First-principles data

In experiments on PtBr3 (R-3), the volume is 27.06 Å³/atom (diffraction).
Task: estimate the DFT (PBEsol) result for PtBr3 (P321).
Answer: volume per atom 26 Å³/atom

Q: What does r²SCAN+SOC give for rhombohedral Ag3CuSe2 (R32, no. 155) ((11-20)-plane biaxial strain: -1%)?
A: The volume per atom is 21 Å³/atom.

Task: estimate the DFT (r2SCAN) result for trigonal Ti3MoPd2 (P-3m1, no. 164) (at 12 gigapascals).
Answer: volume per atom 15 Å³/atom

Q: What does AM05 give for tetragonal NbMoO5 (P4/nmm, no. 129)?
A: The volume per atom is 14 Å³/atom.

As measured, SrTiO3 (Pm-3m) has a volume of 11.85 Å³/atom (diffraction).
Q: What does optB88-vdW give for cubic SrTiO3 (Pm-3m)?
A: The volume per atom is 12 Å³/atom.

Q: What does MACE-MPA-0 (machine-learned potential) give for orthorhombic Ca3CdO4 (Pmmm, no. 47)?
A: The volume per atom is 14 Å³/atom.

As measured, unstrained LaAlO3 (Pm-3m) has a volume of 11.08 Å³/atom (diffraction).
Q: What does DFT (PBEsol) give for cubic LaAlO3 (Pm-3m) (+2% biaxial strain in the (001) plane)?
A: The volume per atom is 11 Å³/atom.

Q: What does rVV10 give for triclinic C8H6ClN (P-1, no. 2)?
A: The volume per atom is 11 Å³/atom.

Task: estimate the vdW-DF3-opt2 result for cubic NbRuFeIn (F-43m, no. 216).
Answer: volume per atom 15 Å³/atom

Q: What does optPBE-vdW give for tetragonal La4GaSnGe4 (P4/m, no. 83)?
A: The volume per atom is 26 Å³/atom.

Q: What does DFT (PBEsol) give for orthorhombic ordered In0.75Ga0.25Te (Pmmm, no. 47)?
A: The volume per atom is 28 Å³/atom.

Q: What does DFT (r2SCAN) give for rhombohedral Ti2V3Rh (R-3m, no. 166)?
A: The volume per atom is 15 Å³/atom.

Q: What does SevenNet-0+D3(BJ) (machine-learned potential) give for Bi8Te3 (R-3m) (-3% uniaxial strain along [0001])?
A: The volume per atom is 34 Å³/atom.

Task: estimate the DFT (PBEsol) result for InZnVF6 (P312) (spins alternating (0001) planes).
Answer: volume per atom 16 Å³/atom

Task: estimate the MACE-MPA-0 (machine-learned potential) result for YCr2Ga2 (I4/mmm).
Answer: volume per atom 18 Å³/atom

Experimentally, ZrO2 (P21/c) has a volume of 11.73 Å³/atom (298 K, diffraction).
Task: estimate the rigid-ion Morse (force field) result for orthorhombic-I ZrO2 (Pbca).
Answer: volume per atom 11 Å³/atom

Q: What does DFT (r2SCAN) give for BaLa2Nb2O9 (I4/mmm)?
A: The volume per atom is 14 Å³/atom.

Q: What does rev-vdW-DF2 give for monoclinic Hf2TeSH2Br2 (Pm, no. 6)?
A: The volume per atom is 19 Å³/atom.

Q: What does PET-OMat-S (machine-learned potential) give for monoclinic Na2LiCa6N3S3 (C2/m, no. 12)?
A: The volume per atom is 19 Å³/atom.

Experiment gives C10H9NO2 (P21) at ambient pressure a volume of 9.85 Å³/atom (294 K, diffraction).
Q: What does PET-OMAD-S+D3(BJ) (machine-learned potential) give for monoclinic C10H9NO2 (P21, no. 4) (at 2 gigapascals)?
A: The volume per atom is 8 Å³/atom.

Task: estimate the rev-vdW-DF2 result for rhombohedral Sc2SeTe2 (R3m, no. 160) ((0001)-plane biaxial strain: +2.4%).
Answer: volume per atom 28 Å³/atom

Q: What does rigid-ion Morse (force field) give for orthorhombic Al2TiO5 (Pnnm, no. 58) ((010)-plane biaxial strain: +3%)?
A: The volume per atom is 12 Å³/atom.

Task: estimate the DFT (PBEsol) result for rhombohedral Al3ScO6 (R-3, no. 148).
Answer: volume per atom 10 Å³/atom

Q: What does DFT (r2SCAN) give for tetragonal Ni3Pt4Cu (P4/mmm, no. 123) (remark: doubtful)?
A: The volume per atom is 13 Å³/atom.

Q: What does PET-OMAD-S (machine-learned potential) give for trigonal GaAl4BSb6 (P3m1, no. 156)?
A: The volume per atom is 27 Å³/atom.

Task: estimate the GAM result for tetragonal TiRu2Ni (I-4m2, no. 119).
Answer: volume per atom 13 Å³/atom

Task: estimate the DFT (PBEsol) result for NaAgCdSeS (P3m1).
Answer: volume per atom 22 Å³/atom

Task: estimate the DFT (PBEsol) result for tetragonal MgVCo4Ga2 (P4/mmm, no. 123).
Answer: volume per atom 12 Å³/atom

Task: estimate the N12 result for tetragonal Sr2TiPtO6 (I4/m, no. 87).
Answer: volume per atom 12 Å³/atom

Task: estimate the PET-OMat-S (machine-learned potential) result for tetragonal V3PdCu (I4mm, no. 107) ((001)-plane biaxial strain: -1.5%).
Answer: volume per atom 13 Å³/atom

Q: What does PET-OMAD-S (machine-learned potential) give for rhombohedral Hf4Nb3C6 (R-3m, no. 166)?
A: The volume per atom is 14 Å³/atom.

Q: What does CHGNet 0.3.0 (machine-learned potential) give for tetragonal MgScTi4Co6 (I4/mmm, no. 139)?
A: The volume per atom is 14 Å³/atom.